Simulation summary

Compound	Space group	Functional	Remark	E_f [eV per atom]	experimental value
Al₂RhTi	P4mm, No. 99	PET-OMat-S (machine-learned potential)	-	-0.60	-
AlCoNiRu	Pmmm, No. 47	DFT (LDA)	doubtful: it includes the strain energy of another functional's geometry	-0.21	-
Al₂O₅Si	Pnnm, No. 58	DFT (r2SCAN)	-	-3.21	formation enthalpy -2589.9 kJ/mol, or -3.3553 eV/atom (andalusite, 298.15 K)
Nb4CN	Cmmm	hybrid DFT (HSE06)	-	-0.76	-
GeBi2Se4	R3m	DFT (r2SCAN)	doubtful: it includes the strain energy of another functional's geometry	-0.32	-
ScPtSn	F-43m	hybrid DFT (HSE06)	doubtful: it includes the strain energy of another functional's geometry	-1.17	-
zinc-blende CdS	F-43m	DFT-PBEsol	-	-0.64	formation enthalpy -147.6 kJ/mol (powder, 298 K, oxide melt drop solution calorimetry)
BeCd₃S₄	I-42m, No. 121	DFT (r2SCAN)	-	-0.90	-
CdGeK₂Te₄	I-4, No. 82	DFT (LDA)	-	-0.53	-
AsBaO₆Pd	P312, No. 149	DFT (r2SCAN)	-	-1.43	-
ordered Cd₀.₅Hg₀.₅S₀.₂₅Se₀.₅Te₀.₂₅	C2, No. 5	PET-OMat-S (machine-learned potential)	-	-0.37	-
B₂GaN₂P	I-4m2, No. 119	DFT-PBEsol	-	-0.40	-